Calculated properties

[N12] orthorhombic GaNaFr2Cl3F3 (space group Fmm2): electron band mass = 0.50 m₀
[LDA] Rb2InBiI6 (space group R3), at 1 GPa: cell volume per atom = 41.2 Å3/atom
[SevenNet-l3i5 (machine-learned potential)] cubic InPtLi2 (space group F-43m): cell volume per atom = 16.3 Å3/atom
[PET-OMAD-S (machine-learned potential)] zincblende indium monophosphide, +1.2% shear strain between [110] and [001]: E_strained − E_unstrained = 0.526 meV/atom, shear stress = 0.534 GPa
[HSE06] cubic CuAgLaSr (space group F-43m) (remark: doubtful: it includes the strain energy of another functional's geometry): formation enthalpy = -0.12 eV atom⁻¹
[PBEsol] orthorhombic Cd3Be2STe4 (space group Imm2) (remark: doubtful): static dielectric constant ε_0 = 11.3
[SCAN+rVV10] rhombohedral Pd3Sr2Ge (space group R-3m): near-Fermi-level density of states (DOS, window half-width ≈ 0.2 eV) = 0.441 states/eV per atom
[rVV10] graphite (C) (space group P63/mmc), +1% uniaxial strain along [1-100]: E_strained − E_unstrained = 2.514 meV/atom, σ_uniaxial (tensile > 0) = 10.01 GPa
[r2SCAN] tetragonal AlIr2Mo (space group P4/mmm) (remark: without LO-TO splitting): highest-frequency Γ mode without LO–TO splitting = 376 1/cm
[r2SCAN] Lu2SSe2 (space group Immm): bulk modulus K = 54 GPa
[r2SCAN+rVV10] monoclinic dialuminum triselenide (space group Cc): cell volume per atom = 24.8 Å3/atom [measured: volume = 24.63 Å³/atom (diffraction)]
[PBEsol] trigonal Ni2MoP2 (space group P-3m1): lowest zone-center optical phonon frequency (negative if imaginary) = 150.1 1/cm